When rhombohedral CrFe5Ni (R3m, No. 160) is calculated with DFT-PBEsol, the atomic volume is 10 Å³/atom.
We ran DFT-PBEsol on orthorhombic Pd3Cu3Au2 (Cmmm, No. 65) (+1% isotropic strain within the (001) plane) and found that its atomic volume is 14 Å³/atom.
When monoclinic Cu2SiSe3 (Cm, No. 8) (ordered Cm structure with 50% unlike-atom pairs) is calculated with PET-OMAD-S (machine-learned potential), the atomic volume is 21 Å³/atom.
We ran r2SCAN+D3(BJ) on triclinic C16H24B2P2 (P-1, No. 2) (under 2 GPa pressure) and found that its atomic volume is 8 Å³/atom. Experimentally, C16H24B2P2 (P-1) at ambient pressure has a volume of 9.55 Å³/atom (99 K, diffraction).
We ran DFT-PBEsol on rhombohedral MnCo4Te6 (R-3, No. 148) (-1% isotropic strain within the (0001) plane) (remark: not the ground state) and found that its atomic volume is 18 Å³/atom.
When rhombohedral Rh2Cu2Zn (R-3m, No. 166) is calculated with PET-OMat-S (machine-learned potential), the atomic volume is 13 Å³/atom.
We ran HSE06+D3 on orthorhombic SeOH2 (Pca21, No. 29) (under 3 GPa pressure) and found that its atomic volume is 11 Å³/atom.
We ran DFT-HSE06 on orthorhombic ordered ZnSn0.5Ge0.5N2 (Pmn21, No. 31) (+0.75% isotropic strain within the (010) plane) and found that its atomic volume is 12 Å³/atom.
When trigonal CSi5 (P3m1, No. 156) is calculated with DFT-PBEsol, the atomic volume is 17 Å³/atom.
We ran HSE06+D3 on orthorhombic N (C2221, No. 20) (under 1.5 GPa pressure) and found that its atomic volume is 17 Å³/atom.
When Nb3VPt8 (Immm) is calculated with DFT-PBEsol, the atomic volume is 16 Å³/atom.
When InGa2AlSb4 (P-42m) is calculated with HSEsol, the atomic volume is 30 Å³/atom.
When monoclinic PdAu2In6 (C2/m, No. 12) (atomic ordering with Immm symmetry) is calculated with DFT-PBEsol, the atomic volume is 22 Å³/atom.
We ran rVV10 on rhombohedral Bi2Te3 and found that its atomic volume is 36 Å³/atom. Experiment gives Bi2Te3 (R-3m) a volume of 33.87 Å³/atom (diffraction).
When orthorhombic AlWTiHf2N5 (Imm2, No. 44) (uniaxial strain ε = +1% along [010]) is calculated with DFT-r2SCAN, the atomic volume is 10 Å³/atom.
When BaRh3Pb2 (P6/mmm) is calculated with r2SCAN+SOC, the atomic volume is 22 Å³/atom.